DFT results

crystal & space group & system & method & calculated largest E$_{g}$ near the Fermi energy [eV] & calculated highest occupied to lowest unoccupied eigenvalue gap [eV] & observed \\
\hline
Hf$_{3}$GeO$_{8}$ & P2/m & - & optB86b-vdW & 2.616 & 2.616 & - \\
Zr$_{3}$S$_{2}$Se$_{4}$ & - & isolated sheet & r2SCAN & 0.988 & 0.988 & - \\
indium gallium aluminum nitride In$_{3}$GaAl$_{4}$N$_{8}$ & R$\bar{3}$m & phosphorus at the nitrogen position (next to 6 Al), 3.12% P doping & HSE06 & 2.190 & 2.190 & - \\
chalcopyrite MgSiAs$_{2}$ & I$\bar{4}$2d & iridium at the magnesium position, site fraction 1/10 & HSE06 & 0.972 & 0.000 & undoped MgSiAs2 (I-42d): band gap 1.83 eV \\